First-principles data

Formula  Space group  Case  Functional  Volume [Å³ per atom]  experimental value
trigonal Ga2Cu2TiMg  P-3m1  -  BEEF-vdW  15.7  -
cubic NiMnTaTi  F-43m  +1% biaxial strain in the (001) plane  r2SCAN+SOC  13.8  -
orthorhombic Ga2SSe2  Imm2  -1% biaxial strain in the (001) plane  PET-OMat-S (machine-learned potential)  25.1  -
rutile MgF2  P42/mnm  -  PET-OMat-S (machine-learned potential)  11.4  volume 10.87 Å³/atom (diffraction)
Zn4S3Te  R3m  -  DFT-PBEsol  21.2  -
orthorhombic YSc2N3  Pmmn  -  PET-OMAD-S (machine-learned potential)  12.2  -
Nb2RuMo2  I4/mmm  -  DFT-PBEsol  15.8  -
tetragonal In2HgSrGe  I4mm  -2.4% biaxial strain in the (110) plane  DFT-HSE06  26.3  -
orthorhombic In2VTi3Hf2C2  Fmmm  -  DFT-HSE06  15.8  -
tetragonal Ga2Te2Se  I41md  -  PET-OMat-S (machine-learned potential)  36.2  -
In3AlSe6  R3  +0.75% biaxial strain in the (0001) plane  SevenNet-0 (machine-learned potential)  25.5  -
tetragonal ZnCu2GeTe4  I-42m  -3% uniaxial strain along [110]  DFT-PBEsol  26.3  -
rhombohedral Pb2SnSi  R3m  -  DFT-r2SCAN  34.2  -
AlSb  F-43m  -  DFT (LDA)  28.4  volume 28.86 Å³/atom (diffraction)
In2PAs  Pmn21  -  GFN1-xTB (tight binding)  27.3  -
tetragonal Hg4MgSe4Te  I-4m2  -  MACE-MPA-0 (machine-learned potential)  31.4  -
monoclinic ZnC4H4S4  C2  -  DFT-r2SCAN  16.8  -
tetragonal PdHfMg  P4/nmm  -  DFT-r2SCAN  18.4  -
orthorhombic AgNa2K3Te3  Amm2  -  DFT-r2SCAN  32.0  -
Hf2MoIn  P4/mmm  at 6 GPa  r2SCAN-L  19.2  -
hexagonal GaBNAs  P-6m2  -3% biaxial strain in the (0001) plane  HSE06+D3  15.7  -
NiAs-type MgSe  -  -1.5% biaxial strain in the (0001) plane  PET-OMAD-S+D3(BJ) (machine-learned potential)  19.0  -
YScC  P2/m  -  AM05  19.9  -
In4GaP5  I-4  -3% uniaxial strain along [100]  r2SCAN+D3(BJ)-ATM  24.0  -
tetragonal HgLaAsO  P4/nmm  -  DFT (LDA)  19.6  -
tetragonal PtSrGe3  I4mm  -  SOGGA  20.0  -
tetragonal Y3Ba  P4/mmm  -  DFT-PBEsol  35.2  -
hexagonal TiTe2  P63/mmc  -  vdW-DF2  31.6  TiTe2 (P-3m1): volume 26.76 Å³/atom (diffraction)
monoclinic BiAgBaSeS2  Pm  -  DFT-PBEsol  26.4  -
orthorhombic Cd4SeTe3  Cmmm  -  PET-MAD-S 1.6 (machine-learned potential)  26.9  -
hexagonal BN  P-6m2  at 1.5 GPa  r2SCAN+rVV10  8.5  BN (F-43m) at ambient pressure: volume 5.91 Å³/atom (diffraction)
Zn3AsBrCl2  Pm  -  PET-OMAD-S (machine-learned potential)  25.2  -